Calculated properties

Compound; Symmetry; System; Theory; Remark; Result; experiment
Zn3Se2Te; Cc; As substituting for Te, 16.7% As; hybrid DFT (HSE06); -; "calculated maximum gap around the Fermi energy 2.066 eV; calculated HOMO-LUMO energy gap ΔEHL 0.000 eV"; -
Mg4HfSnO8; F-43m; neutral V_{O} defect (next to 1 Hf and 3 Mg), 28-atom cell; DFT (r2SCAN); -; "calculated maximum gap around the Fermi energy 2.409 eV; calculated HOMO-LUMO energy gap ΔEHL 0.830 eV"; -
Al3PAs2; I-4m2; neutral H_{i} defect, 30-atom cell; hybrid DFT (HSE06); doubtful: a hybrid seldom loses a moment, so this one has probably kept a false state from its start; "calculated maximum gap around the Fermi energy 1.592 eV; calculated HOMO-LUMO energy gap ΔEHL 0.000 eV; cell spin magnetic moment 0.000 μB; maximum local spin moment 0.000 μB"; -
CsGdS2; P6_3/mmc; neutral V_{Gd} defect, 32-atom cell; B3PW91; doubtful: the k-mesh, or the interpolation on it, may be too coarse; calculated maximum gap around the Fermi energy 1.941 eV; -
CdZnSe2; I-42d; neutral Zn-on-Cd antisite, 32-atom cell; DFT-PBEsol; -; "calculated maximum gap around the Fermi energy 0.790 eV; calculated HOMO-LUMO energy gap ΔEHL 0.790 eV"; undoped CdZnSe2 (alloy, F-43m): band gap 2.1 eV (experimental value quoted from Adachi's 2009 compilation)
Be2Zn3SSe4; I-4m2; neutral Be interstitial, 50-atom cell; hybrid DFT (HSE06); -; "calculated maximum gap around the Fermi energy 1.361 eV; calculated HOMO-LUMO energy gap ΔEHL 1.361 eV"; -
YAlO3; Pnma; H substituting for O (5-fold site), 8.33% H; evGW0@r²SCAN; -; "calculated maximum gap around the Fermi energy 4.520 eV; calculated HOMO-LUMO energy gap ΔEHL 2.012 eV"; -
Bi6TeO12; R-3; Zr_{Bi} defect, 1 in 12; DFT-PBEsol; doubtful; calculated maximum gap around the Fermi energy 1.071 eV; -
Na2HgSnSe4; I-4; In_{Hg} defect, 1 in 4; PBEsol+D3; -; "calculated maximum gap around the Fermi energy 1.086 eV; calculated HOMO-LUMO energy gap ΔEHL 0.000 eV"; -
Na2SO3; P-3; F substituting for O, 1 in 18; hybrid DFT (HSE06); -; "calculated maximum gap around the Fermi energy 2.667 eV; calculated HOMO-LUMO energy gap ΔEHL 2.667 eV; cell spin magnetic moment 1 μB; maximum local spin moment 0.195 μB"; -
MgCdTe2; Cm; -; HSEsol; -; "calculated maximum gap around the Fermi energy 2.371 eV; calculated HOMO-LUMO energy gap ΔEHL 2.371 eV"; -
Mg2Cd4S3Se3; P2/m; neutral V_{Cd} defect (site 2 of 3), 24-atom cell; hybrid DFT (HSE06); doubtful: the moment doesn't fit the electron count, so bands are partly filled on this k-mesh; "calculated maximum gap around the Fermi energy 1.232 eV; calculated HOMO-LUMO energy gap ΔEHL 0.000 eV; cell spin magnetic moment 0.505 μB; maximum local spin moment 0.045 μB"; -